Calculations on Cd3ZnSeTe3 [R3m, #160] (pressure: 0.5 GPa) with PET-OMat-S (machine-learned potential) yield a volume of 32.6 Å³/atom. Calculations on ordered Hf0.25Zr0.75O2 [Amm2, #38] with DFT (r2SCAN) yield a longest distance from Zr to its first shell of neighbours of 2.078 Å. In experiments on CrB (Cmcm), the volume is 8.55 Å³/atom (diffraction). With DFT (r2SCAN), we obtain for tetragonal chromium monoboride [I41/amd, #141] a volume of 8.2 Å³/atom. With DFT (r2SCAN), we obtain for Hf4CN3 [Pm-3m, #221] (under biaxial strain of +1% in the (001) plane) a density of states within about 0.2 eV of the Fermi level of 0.262 states/eV per atom, an energy relative to the unstrained cell of 4.529 meV/atom and a mean in-plane stress, positive in tension of 6.279 GPa. Measurements on CoCl2 (rhombohedral, R-3m) find an ordered moment of 3.1 μB (for Co, neutron diffraction). With r²SCAN+rVV10, we obtain for CoCl2 [P-3m1] a largest spin moment on one atom of 2.617 μB. Calculations on B2 ScAl (constrained to the ScPt lattice) with DFT-PBE yield a density of states within about 0.2 eV of the Fermi level of 0.373 states/eV per atom, a shear modulus (Hill average) of 51.28 GPa, a Young's modulus (Hill average) of 131.4 GPa, an elastic constant C11 of 120.0 GPa, an elastic constant C12 of 90.03 GPa and an elastic constant C44 of 109.2 GPa. Calculations on CoNi3Al4 [P4/mmm, #123] (pressure: 6 GPa) with SevenNet-0 (machine-learned potential) yield a volume of 11.5 Å³/atom. Calculations on PtPd3CuAl3 [P4mm] with DFT-PBE yield a density of states within about 0.2 eV of the Fermi level of 0.346 states/eV per atom.